DFT results

crystal  space group  system  method  remark  result  expt.
AlAsGa3P2Sb  Pmm2  -  r2SCAN  -  volume 22.9 Å³ per atom  -
hexagonal close-packed Li  -  -  PBE  -  resistivity times mean free path, ρλ (in the basal plane) 9.362 10⁻¹⁶ Ω m²; resistivity times mean free path, ρλ (along c) 9.885 10⁻¹⁶ Ω m²  -
CTiW  Pna21  under biaxial strain of +1.5% in the (001) plane, other dimensions fixed  PBE  -  mean distance to the nearest neighbour 2.129 Å; shortest distance from W to its first shell of neighbours 2.124 Å; longest distance from W to its first shell of neighbours 2.151 Å  -
Si4TaTi  F222  -  PBE  -  calculated band gap 0.00 eV  -
GaN4Sc2Y  I-4m2  -  PBEsol  -  hole mass (harmonic mean over directions) 0.292 m_e  -
GeO4Sn  P21/c  -0.8% (001) biaxial strain  PET-MAD-S 1.6 (machine-learned potential)  -  volume 10.5 Å³ per atom  -
Si2W  P6/mmm  -  PBE  doubtful  mean Fermi velocity 7.414 10⁵ m/s  -
Ga2AlP3  Cm  Cm order with 39% unlike pairs  SCAN  doubtful: it includes the strain energy of another functional's geometry  energy of formation -0.55 eV per atom  -
β-Si3N4  P63/m  -0.5% biaxial strain in the (0001) plane  PET-OMat-S (machine-learned potential)  -  volume 10.5 Å³ per atom  unstrained Si3N4 (P63/m): volume = 10.39 Å³/atom (150 K, diffraction)
Al2NP  P3m1  pressurized to 20 GPa  PBE  -  lattice constant a 3.329 Å; lattice constant c 11.11 Å; density 3.083 g/cm³; mean distance to the nearest neighbour 1.986 Å; shortest distance from N to its first shell of neighbours 1.839 Å; longest distance from N to its first shell of neighbours 1.967 Å  -
GeC3  P-4m2  -  rev-vdW-DF2  -  energy of formation 0.87 eV per atom  -
moschelite (HgI)  -  under uniaxial strain of +1.5% in the [100] direction, other dimensions fixed  MACE-MPA-0+D3(BJ) (machine-learned potential)  -  energy relative to the unstrained cell 0.397 meV/atom; uniaxial stress, positive in tension 0.232 GPa  -
YInNb2S4Se4  -  sheet  r2SCAN  doubtful  ionization potential 5.64 eV  -
Ga4Al2P3Sb3  P-4m2  -1.2% uniaxial strain along [110]  PBE  -  volume 25.0 Å³ per atom  -
BiGeSbSe4  I-4m2  -  PET-OMAD-S (machine-learned potential)  without LO-TO splitting  top optical phonon 148 cm⁻¹  -
B2GaInN4  P3m1  -  PET-OMAD-S (machine-learned potential)  without LO-TO splitting  top optical phonon 1229 cm⁻¹  -
vacancy-ordered double perovskite Cs2I6Pt  -  +0.8% (111) biaxial strain  HSE06@PBE  -  calculated smallest direct gap 1.330 eV  unstrained Cs2I6Pt (Fm-3m): band gap = 1.3 eV (powder, experimental gap)
AlBa2O6Ta  Fm-3m  -  RPBE  -  transverse speed of sound in a polycrystal 3.424 km/s; elastic Debye temperature 477.2 K  -
LaFeCrO4  R3m  -  PET-OMat-S (machine-learned potential)  -  volume 14.3 Å³ per atom  -
GeSi3O8  P3  -  GLLB-SC  -  calculated smallest direct gap 8.277 eV  -
N2OZr2  I4/mmm  pressurized to 1.5 GPa  GW (G0W0 from PBEsol)  -  calculated smallest direct gap 2.995 eV  -
MgO2Zn  Pmma  +1% (100) biaxial strain  PBE+D3(BJ)  without LO-TO splitting  top optical phonon 523 cm⁻¹  -
S3SeTiV  P3m1  -  LDA  -  net moment 0.00 μB per atom  -
Ge3Si3Sn2  P3m1  -  PET-OMAD-S (machine-learned potential)  -  elastic constant C44 23.92 GPa; Poisson's ratio (Hill average) 0.294; Vickers hardness (empirical estimate) 4.528 GPa; longitudinal speed of sound in a polycrystal 4.721 km/s; transverse speed of sound in a polycrystal 2.550 km/s; elastic Debye temperature 292.6 K  -